A C_N center in Sc3NSe3 (No. 189) (25% C-doped) was studied in SCAN, where its near-Fermi-level density of states (DOS, window half-width ≈ 0.4 eV) equals 0.135 states/eV per atom.

Within DFT (LDA), a neutral Sn-on-Si antisite (site 1 of 9) in SnSi9 (Cm) (30-atom cell) is found to have a theoretical energy separation between the highest filled and lowest empty states of 0.000 eV.

A nanosheet of MnBi2Te4 (No. 166) (thickness 1 layer) was studied in r²SCAN+rVV10, where its electron affinity (EA) equals 3.96 eV.

Within DFT (r2SCAN), the (110) WMoN surface (No. 109) (6.0 Å thick layer) (remark: doubtful: it includes the strain energy of another functional's geometry) is found to have a specific surface energy of 2.89 J m⁻².

the (110) Y2PtZn surface (No. 123) (7.5 Å thick layer) was studied in DFT (r2SCAN), where its specific surface energy equals 1.18 J m⁻².

The (110) surface of PtCuAl4 (Cmme) (8.9 Å film) was studied in PET-OMat-S (machine-learned potential), where its specific surface energy equals 1.08 J m⁻².

An As_Se center (site 2 of 2) in ordered AlTe0.25Se0.5S0.25 (No. 156) (1 of 8 replaced) was studied in PBE+D3(BJ), where its length of lattice vector a equals 3.798 Å, its lattice parameter c equals 15.87 Å, its average nearest-neighbor distance at the 3-coordinate dopant site equals 2.415 Å and its relative change in volume per atom equals -1.212 %.

Within DFT-PBE, the (001) ordered Rb0.5Li0.5F surface (No. 15) (3.9 Å thick layer) is found to have a valence band maximum below the vacuum level of 6.05 eV.

Within DFT (r2SCAN), trigonal BaSi2 (P-3m1) is found to have a near-Fermi-level density of states (DOS, window half-width ≈ 0.2 eV) of 0.340 states/eV per atom.

Sb3AsTa4O16 (P2) was studied in DFT-PBE (remark: doubtful), where its hole eff. mass (directional harmonic avg.) equals 2.862 m₀.

A P_Se center in ordered Cd0.75Hg0.25Se0.25Te0.75 (No. 160) (1 of 4 replaced) was studied in DFT (LDA), where its length of lattice vector a equals 8.914 Å, its lattice parameter c equals 10.94 Å, its average nearest-neighbor distance at the 4-coordinate dopant site equals 2.467 Å and its relative change in volume per atom equals -1.140 %.

As measured, MgO (rocksalt, Fm-3m) has an electronic permittivity of 2.95 (single crystal, 295 K, infrared reflectance). MgO (F-43m) was studied in DFT-PBE, where its average electronic part of the relative permittivity equals 3.030.